SCAN predicts that Bi2WO6 (Pca21) has a lattice constant a of 5.475 Å, a lattice constant b of 16.476 Å and a lattice constant c of 5.485 Å. Experiment gives it a = 5.434, b = 16.432, c = 5.456 Å (296 K, diffraction, on the paper's own axes). r²SCAN0 gives β-Ga2Se3 a calculated band gap of 3.12 eV. When it is measured, the band gap is 1.98 eV (β, 300 K, indirect, optical absorption). r²SCAN gives HgIn2Te4 (I-42m) an elastic constant C33 of 36.5 GPa, an elastic constant C44 of 17.6 GPa and an elastic constant C66 of 24.7 GPa. In the lab, it shows a C33 of 44.7 GPa (defect stannite, single crystal, 77 K or room temperature, ultrasonic pulse superposition), a C44 of 21.4 GPa (defect stannite, single crystal, 77 K or room temperature, ultrasonic pulse superposition) and a C66 of 24.1 GPa (defect stannite, single crystal, 77 K, ultrasonic). MS2 predicts that CeSi (Pnma) (remark: in its own antiferromagnetic order) has a magnetic moment of 0.00 μB per atom. Measurements on it find a saturation moment per atom of 0.875 μB (orthorhombic FeB-type, single crystal). PBE0 gives hexagonal FeGe (P6/mmm) a spin moment of Fe of 2.90 μB. In the lab, it shows an ordered moment of 1.6 μB (single crystal, for Fe, 4.2 K, single-crystal neutron diffraction). LAK gives Pb3BiV3O12 (Cc) a lattice constant a of 10.915 Å, a lattice constant b of 15.435 Å, a lattice constant c of 9.443 Å and a cell angle β of 125.27 degrees. r²SCAN-L predicts that FeB-type HfSi (Pnma) has a lattice constant a of 6.882 Å, a lattice constant b of 3.781 Å and a lattice constant c of 5.225 Å. In experiments on it, a = 6.889, b = 3.772, c = 5.223 Å (diffraction, on the paper's own axes). BLYP predicts that CuHg(SeO3)2 (P21/c) (remark: it relaxed far from the starting structure) has a lattice constant a of 14.964 Å, a lattice constant b of 14.510 Å, a lattice constant c of 8.257 Å and a cell angle β of 98.05 degrees. r²SCAN+U gives NiNb2O6 (Pbcn) a calculated band gap of 3.16 eV. As measured, it has a band gap of 2.2 eV (columbite-type orthorhombic). RPBE gives FeGe(OH)6 (P1) (remark: in the model cell's axes, which needn't be the real crystal's) an elastic constant C11 of 109 GPa, an elastic constant C12 of 26.9 GPa, an elastic constant C13 of 31.0 GPa, an elastic constant C33 of 115 GPa, an elastic constant C44 of 33.1 GPa and an elastic constant C66 of 32.8 GPa. GGA-PBE gives covellite CuS (P63/mmc) a volume of 17.2 Å³ per atom. Experiment gives CuS (P63/mmc) a volume of 17.01 Å³/atom (diffraction). r²SCAN predicts that CaZn2 (Imma) has a formation energy of -0.32 eV per atom. In the lab, CaZn2 (Imma) shows a formation enthalpy of -22.5 kcal/mol (298 K). revPBE gives NaCl-type NaBr a TO phonon at Γ of 105 cm⁻¹. Experiment gives it a zone-centre TO phonon of 134 cm⁻¹ (infrared reflectivity oscillator fit). r²SCAN0 predicts that α-NiS (remark: in its own antiferromagnetic order) has a magnetic moment of 0.00 μB per atom. BLYP gives Sm4GaSbS9 (Aea2) a formation energy of -1.58 eV per atom. r²SCANh predicts that cotunnite-type PbBr2 (Pnma) (on the r2SCAN+rVV10 structure) has a calculated band gap of 4.15 eV. In the lab, PbBr2 (Pnma) shows a band gap of 4.23 eV (from exciton spectrum). r²SCAN+rVV10 gives cubic CsPbCl3 (Pm-3m) a formation energy of -1.81 eV per atom. LAK predicts that Ba3Er2P4S16 (Pbcn) has a volume of 25.8 Å³ per atom. Experimentally, it has a volume of 24.56 Å³/atom (293 K, diffraction). GGA-PBEsol gives Rb4Ge(P2S6)2 (C2/c) a lattice constant a of 12.248 Å, a lattice constant b of 8.098 Å, a lattice constant c of 23.590 Å and a cell angle β of 100.43 degrees. revPBE+D3 gives cubic perovskite KTaO3 a longitudinal speed of sound of 7.21 km/s, a transverse speed of sound of 4.27 km/s and a Debye temperature of 596 K. As measured, KTaO3 (Pm-3m) has a Debye temperature of 311 K (single crystal). revPBE+D3 predicts that perovskite MgNi3C has a longitudinal speed of sound of 6.47 km/s, a transverse speed of sound of 3.12 km/s and a Debye temperature of 460 K. In the lab, it shows a Debye temperature of 280 K (cubic anti-perovskite). vdW-DF-cx gives layered LiCoO2 (R-3m) a lattice constant a of 2.823 Å and a lattice constant c of 13.881 Å. Measurements on it find a = 2.816, c = 14.08 Å (powder X-ray diffraction). B3LYP gives cubic Cs2NaFeCl6 a spin moment of Fe of 4.07 μB. When Cs2NaFeCl6 (Fm-3m) is measured, the ordered moment is 3.4 μB (for Fe, 1.5 K, neutron powder diffraction). OFR2 predicts that wurtzite AlN (P63mc) has an elastic constant C33 of 366 GPa, an elastic constant C44 of 112 GPa and an elastic constant C66 of 125 GPa. Experiment gives it a C33 of 395 GPa (hexagonal, single crystal, 298 K), a C44 of 120 GPa (wurtzite, 300 K) and a C66 of 131 GPa (single crystal, ultrasonic pulse-echo). LDA predicts that rhombohedral Sb (R-3m) has an elastic constant C33 of 58.7 GPa, an elastic constant C44 of 45.5 GPa and an elastic constant C66 of 41.9 GPa. In the lab, it shows a C33 of 45 GPa (single crystal, 295 K), a C44 of 39.3 GPa (single crystal, 295 K) and a C66 of 34.2 GPa (single crystal, ultrasonic pulse echo). r²SCAN+rVV10 gives strontianite (SrCO3) (Pnma) a bulk modulus of 69 GPa. Experimentally, SrCO3 (Pnma) has a bulk modulus of 59 GPa (strontianite (aragonite type), single crystal, 298 K, adiabatic, aggregate from single-crystal stiffnesses, Brillouin spectroscopy). vdW-DF2 gives RbClO3 (R3m) (remark: without LO-TO splitting) a highest zone-center phonon of 795 cm⁻¹. r²SCANh predicts that alpha-SrSiO3 has a calculated band gap of 6.21 eV. PBE0 gives filled skutterudite LaRu4Sb12 a volume of 23.4 Å³ per atom. PBE0 gives K2CuIn3Se6 (C2/c) a calculated least direct gap of 2.50 eV. revPBE gives orthorhombic SrPbO3 (Pnma) a formation energy of -1.56 eV per atom. In the lab, SrPbO3 (Pnma) shows a formation enthalpy of -949.4 kJ/mol (powder, 298.15 K, isoperibol solution calorimetry in 6M HCl). HSE06 predicts that cubic CaF2 has a lattice constant a of 5.468 Å. Experiment gives CaF2 (Fm-3m) a = 5.46 Å (fluorite, 298 K).